First-principles data

* CdHgZn2S4 in Cm: HSE06@PBE calculated smallest direct gap 1.879 eV
* Ge1 O2 Zn1 in P2_1/m: DFT (LDA) calculated smallest direct gap 1.543 eV
* Ge1 Hf3 O8 in P2/m, at 3 GPa: DFT-PBE calculated smallest direct gap 2.520 eV
* As1 Ba1 Ca1 Lu1 O6 in P4_2/mmc: PBE+D3 calculated smallest direct gap 2.969 eV
* Br2 Cl1 Cs1 Pb1 in P4/mmm: DFT-HSE06 calculated smallest direct gap 2.467 eV [lab value: Br2 Cl1 Cs1 Pb1 (alloy, Pnma): band gap = 2.59 eV]
* ZrTiO4 (zirconium titanate) in Pc: DFT-HSE06 calculated smallest direct gap 4.676 eV [lab value: ZrTiO4 (alloy, Pbcn): band gap = 3.65 eV (diffuse reflectance at room temperature)]
* InP (indium phosphide), under biaxial strain of -1% in the (001) plane: GW (G₀W₀@PBEsol) calculated smallest direct gap 1.199 eV [lab value: unstrained InP (F-43m): band gap = 1.41 eV (direct)]
* SnWO5 in I4mm: DFT (LDA) calculated smallest direct gap 2.322 eV